DFT results

compound & space group & case & method & remark & result & expt. \\
\hline
HfNiSi$_{2}$ & P4/mmm & - & PBEsol & - & electronic DOS in a window of about ±0.2 eV centered on the Fermi energy 0.464 states/eV per atom & - \\
MoSSe & - & 2D sheet & PBE & - & average in-plane Young's modulus Y$_{2D}$ 101.4 N/m & - \\
LiSbCr$_{4}$O$_{8}$ & Imm2 & - & PW91 & doubtful & harmonic mean of the directional hole effective masses 1.608 m_0 & - \\
InGa$_{3}$Al$_{2}$P$_{6}$ & P3m1 & - & SevenNet-0 (machine-learned potential) & - & C$_{44}$ 25.04 GPa; Poisson's ratio (Hill) 0.324; empirically estimated Vickers hardness 4.345 GPa; longitudinal acoustic velocity (polycrystalline average) 5.542 km/s; v$_{t}$ (polycrystal) 2.829 km/s; θ$_{D}$ from elastic constants 338.3 K & - \\
NiAs-type CrTe & - & +2.4% equibiaxial strain in (11-20), other strain components zero & SevenNet-l3i5 (machine-learned potential) & - & strain energy E$_{s}$ 9.011 meV per atom; direction-averaged in-plane stress σ$_{ip}$ (positive for tension) 2.515 GPa & - \\
CrB$_{2}$ & P6$_{3}$/mmc & - & MACE-MPA-0 (machine-learned potential) & - & V/N 8 Å³/atom & CrB2 (P6/mmm): volume 7.82 Å³/atom (diffraction) \\
Ru$_{3}$Rh & Pm-3m & ε$_{biax}$ = +3% in the (110) plane & PET-MAD-S 1.6 (machine-learned potential) & without LO-TO splitting & ω$_{max}$(Γ) 199 1/cm & - \\
HfTiSnSiO$_{8}$ & I-4m2 & - & PBE & - & harmonic mean of the directional hole effective masses 1.463 m_0 & - \\
Al$_{2}$PAs & P3m1 & - & PBEsol & - & calculated bandgap energy 1.6 eV & - \\
TiRuNiAl & P4mm & - & PET-OMat-S (machine-learned potential) & - & V/N 14 Å³/atom & - \\
In$_{3}$GaAs$_{4}$ & Pmm2 & - & RPBE & - & V/N 29 Å³/atom & - \\
rhombohedral BaTiO$_{3}$ & - & ε_[0001] = -1.5%, uniaxial & RPBE & without LO-TO splitting & ω$_{max}$(Γ) 550 1/cm & unstrained BaTiO3 (R3m): highest zone-centre phonon 522 cm⁻¹ (single crystal, Raman scattering) \\